Calculations on HfO2 (hafnium(IV) oxide) [#137] with WC yield a computed band gap of 4.6 eV. As measured, HfO2 (phase not stated) has a band gap of 6.0 eV (gate dielectric).

With GGA-PBEsol, we obtain for Al3InSb2As2 [#25] a bulk modulus of 58 GPa.

With PET-OMAD-S (machine-learned potential), we obtain for AlBN2 [#156] (-1% biaxial strain in the (0001) plane) a lowest optical phonon at the zone centre (negative if imaginary) of 152.2 cm⁻¹.

With r²SCAN, we obtain for Bi2RuAlO6 [#87] a density of states within about 0.2 eV of the Fermi level of 0.458 states/eV per atom, a spin polarisation near the Fermi level of -95.24 % and a largest spin moment on one atom of 0.814 μB.

With r²SCAN, we obtain for a sheet of HfTe2I2 an electron affinity of 4.1 eV.

Calculations on Hf2SnGeO8 [Cmmm] with LDA yield an electron effective mass of 0.34 m_e.

With GGA-PBE, we obtain for MgMn2S4 [#227] a density of states within about 0.4 eV of the Fermi level of 0.597 states/eV per atom, a spin polarisation near the Fermi level of -78.03 % and a largest spin moment on one atom of 1.979 μB.

Calculations on LiCrAsCl [P3m1] with MACE-MPA-0 (machine-learned potential) yield a formation energy of -0.7 eV/atom.

Calculations on La3FeAl2O9 [#123] with LAK (remark: doubtful) yield a largest spin moment on one atom of 4.025 μB.

Calculations on SrPbZr2O6 [#25] (-3.6% uniaxial strain along [010]) with GGA-PBE (remark: doubtful: the result may have an error that comes from the set-up or the analysis) yield an electron effective mass of 1.07 m_e.

Calculations on In4Ga2P3As3 [#8] (-1.5% uniaxial strain along [001]) with HSE06@PBE yield a computed smallest direct gap of 0.986 eV.

Calculations on TbMnHg3 [Pm-3m] with GGA-PBE yield a lattice constant a of 6.979 Å.

Calculations on SnSi5 [P3m1] with GFN1-xTB (tight binding) (remark: without LO-TO splitting) yield a highest zone-center phonon of 467 cm-1.

With rSCAN, we obtain for ordered In0.25Ga0.75As [#8] (+0.8% biaxial strain in the (100) plane) a computed smallest direct gap of 0.333 eV. In the lab, In0.25Ga0.75As (alloy, F-43m) shows a band gap of 1.18 eV (film, strained on GaAs, optical measurement).

Calculations on MgSiAs2O8 [#38] (+1% uniaxial strain along [010]) with LDA yield a computed smallest direct gap of 2.243 eV.

Calculations on Mg3ZnO4 [R-3m] with HSE06+D3(BJ) yield a computed smallest direct gap of 5.176 eV.

With PBE+D3(BJ), we obtain for gray As [R-3m] (+2.4% uniaxial strain along [1-100], other dimensions held) (remark: without LO-TO splitting) a highest zone-center phonon of 233 cm-1. In the lab, unstrained As (R-3m) shows a highest zone-centre phonon of 257 cm⁻¹ (A1g mode, crystalline As, Raman spectroscopy).

With GGA-PBE, we obtain for La2MnAlO6 [#123] (at 8 GPa) a lattice constant a of 3.814 Å, a lattice constant c of 7.569 Å, a density of 6.872 g/cm³, a mean distance to the nearest neighbour of 2.046 Å, a shortest distance from Al to its first shell of neighbours of 1.852 Å and a longest distance from Al to its first shell of neighbours of 1.907 Å.

Calculations on NaScO2 [I41/amd] with MACE-MPA-0 (machine-learned potential) yield a volume of 12 Å³/atom. In experiments on NaScO2 (R-3m), the volume is 11.77 Å³/atom (diffraction).

With GFN1-xTB (tight binding), we obtain for TiMoSe4 [#187] (at 6 GPa) a density of states at the Fermi level of 0.366 states/eV per atom.

Calculations on BaMg4Si3 [#123] with r2SCAN+D3(BJ) yield a density of states within about 0.2 eV of the Fermi level of 0.109 states/eV per atom.

Calculations on Ta2W3MoC6 [Cm] with GGA-PBEsol yield a volume of 11 Å³/atom.

With MACE-MPA-0 (machine-learned potential), we obtain for LuVHg [#42] (-3% biaxial strain in the (010) plane) an energy relative to the unstrained cell of 17.73 meV/atom and a mean in-plane stress, positive in tension of -5.004 GPa.

Calculations on ScMnBC [#99] with GGA-PBEsol yield a density of states within about 0.2 eV of the Fermi level of 0.707 states/eV per atom, a spin polarisation near the Fermi level of 14.74 % and a largest spin moment on one atom of 1.167 μB.

With rev-vdW-DF2, we obtain for Re2SSe2Te [P3m1] a density of states within about 0.2 eV of the Fermi level of 0.834 states/eV per atom.

Calculations on wurtzite-derived zinc silicon nitride (+2.25% shear strain between [010] and [001]) with HSE06@PBE yield a computed smallest direct gap of 4.965 eV.

Calculations on ilmenite-type magnesium metagermanate with LDA (remark: doubtful: it includes the strain energy of another functional's geometry) yield a formation energy of -2.4 eV/atom. In the lab, MgGeO3 (phase not stated) shows a formation enthalpy of -1208.3 kJ/mol (298 K).

Calculations on CaTi2O4 [#63] with GGA-PBE yield a longest distance from Ti to its first shell of neighbours of 2.125 Å.

Calculations on Sr3P4 [#43] with GGA-PBEsol yield a volume of 25 Å³/atom. In the lab, it shows a volume of 25.90 Å³/atom (diffraction).

With GGA-PBE, we obtain for Ga2SiO5 [#62] (-1% biaxial strain in the (010) plane) a volume of 12 Å³/atom.

With rev-vdW-DF2, we obtain for WMoTe4 [P-3m1] (-1.6% biaxial strain in the (0001) plane) a hole mass (harmonic mean over directions) of 0.590 m_e and a mean in-plane stress, positive in tension of -2.582 GPa.

Calculations on NdGa3 [#221] (-1.6% biaxial strain in the (001) plane) with GGA-PBEsol yield a density of 7.784 g/cm³, a mean distance to the nearest neighbour of 2.962 Å, a shortest distance from Ga to its first shell of neighbours of 2.962 Å, a longest distance from Ga to its first shell of neighbours of 3.000 Å and a strain normal to the (001) plane of 0.950 %.